First-principles data

SnGeS2 in Pmc21, no. 26, sheet, 1 ML by rev-vdW-DF2 (remark: doubtful) → CBM depth below vacuum 3.71 eV
SnHfO4(010) surface in P21/m, no. 11, slab thickness = 6.9 Å by revPBE → CBM depth below vacuum 3.76 eV
Ag2ReCl6 in R-3, no. 148, sheet, 1 ML by DFT (LDA) → CBM depth below vacuum 5.94 eV
InVC2 in R3m, (11-20) surface, 10.2 Å film by DFT-PBEsol → CBM depth below vacuum 3.91 eV
TiHfO4(001) surface in P2/c, no. 13, slab thickness = 10.1 Å by DFT-r2SCAN → CBM depth below vacuum 3.63 eV
TiZrPb2O6(010) surface in Amm2, no. 38, slab thickness = 16.0 Å by BLYP → CBM depth below vacuum 2.56 eV
alpha-CsCl(110) surface, slab thickness = 17.2 Å by DFT-PBEsol → CBM depth below vacuum 0.92 eV
scheelite-type TcRbO4(001) surface, slab thickness = 13.1 Å by DFT-HSE06 → CBM depth below vacuum 3.75 eV
Sn2GeSe6 in C2/m, no. 12, sheet, number of layers: 2 by revTPSS → CBM depth below vacuum 5.54 eV
ZrHfO4(010) surface in P21/m, no. 11, slab thickness = 7.1 Å by DFT-PBE → CBM depth below vacuum 2.24 eV
Al6SbAs5 in P31m, (10-10) surface, 12.2 Å film by HSE06@PBE → CBM depth below vacuum 3.62 eV
GeSiN2O(010) surface in Cm, no. 8, slab thickness = 9.0 Å by r2SCAN+rVV10 → CBM depth below vacuum 4.39 eV
LiAgS(100) surface in Cmcm, no. 63, slab thickness = 4.5 Å by DFT (LDA) → CBM depth below vacuum 3.46 eV
InAlN2 in R3m, (11-20) surface, 9.9 Å film by DFT-PBE → CBM depth below vacuum 4.24 eV
beta-Si3N4(0001) surface in P63/m, no. 176, slab thickness = 5.8 Å by DFT (LDA) → CBM depth below vacuum 4.13 eV; vs expt.: Si3N4 (amorphous): electron affinity 2.1 eV
Sn(0001) surface in P63/mmc, no. 194, H-passivated thin film, t = 7.5 Å by DFT-r2SCAN → CBM depth below vacuum 4.27 eV
Mg2Zn2Br7Cl, sheet by PBEsol+D3(BJ) → CBM depth below vacuum 3.23 eV
ZrO2, (100) film, about 10 Å thick by DFT-PBE → CBM depth below vacuum 3.69 eV
wurtzite GaN in P63mc, (10-10) surface, 11.2 Å film by PBE0@PBE → CBM depth below vacuum 3.59 eV; vs expt.: electron affinity 4.06 eV ((10-10) face, scanning tunnelling spectroscopy in vacuum)
A-type Sc2O3(10-11) surface, slab thickness = 10.3 Å by DFT-HSE06 → CBM depth below vacuum 1.59 eV
ZrGeO4(010) surface in Cmmm, no. 65, slab thickness = 10.0 Å by DFT-PBEsol → CBM depth below vacuum 6.34 eV
baddeleyite-type TiO2(001) surface in P21/c, no. 14, slab thickness = 7.4 Å by DFT-PBE → CBM depth below vacuum 4.87 eV; vs expt.: TiO2 (rutile, P42/mnm): electron affinity 3.9 eV (approximate)
Li3Cl2I(110) surface in I4/mmm, no. 139, slab thickness = 13.7 Å by DFT-PBEsol → CBM depth below vacuum 1.51 eV
PbF2(001) surface in P212121, no. 19, slab thickness = 4.0 Å by HSEsol → CBM depth below vacuum 1.32 eV